Computed values

formula & symmetry & system & expt. & method & remark & result \\
\hline
europium hexaboride & Pm-3m & - & - & HSE06 & - & largest single-site spin moment (m_max) 6.663 μB \\
Fe3Pt2Ni & P3m1 & - & - & SevenNet-l3i5 (machine-learned potential) & - & volume 13.6 A^3/atom \\
Au4Mn2Li3 & C2/m & - & - & PBEsol & - & net spin moment 0.89 μB per atom \\
Zn2LaSi2 & P4/mmm & - & - & r2SCAN & - & formation enthalpy -0.42 eV/atom \\
C3H6N8O & P2_1/c & - & - & HSE06+D3(BJ) & - & computed minimum vertical band gap 4.413 eV \\
NbW2S5Te & Cm & -1.5% biaxial strain in the (010) plane & - & r2SCAN+rVV10 & - & density of states within about 0.2 eV of the Fermi energy 0.340 states/eV per atom \\
wadsleyite (Mg2SiO4) & Imma & +3.6% biaxial strain in the (001) plane & unstrained Mg2SiO4 (Imma): volume 9.61 Å³/atom (diffraction) & r2SCAN & - & volume 10.0 A^3/atom \\
PtSe & R-3m & - & - & rVV10 & - & C13 41.62 GPa; C33 73.67 GPa; C44 20.03 GPa; Hill-averaged Poisson ratio 0.329 \\
CrCu3 & Pm-3m & on the lattice of CrIr3 & - & BEEF-vdW & - & Debye characteristic temperature from elastic data 304.7 K \\
Mg10N4SeS3 & P1 & - & - & GW (G0W0@r2SCAN) & - & computed band-gap energy 2.63 eV \\
scheelite-type LuVO4 & I41/a & +3% uniaxial strain along [110] & - & r2SCAN & doubtful: two programs disagree under PBEsol & extinction coefficient κ (λ = 193 nm) 1.269 \\
Li4CdN2 & C2/m & -2.4% biaxial strain in the (0001) plane & - & HSE06 & doubtful & extinction coefficient κ (λ = 589 nm) 0.001 \\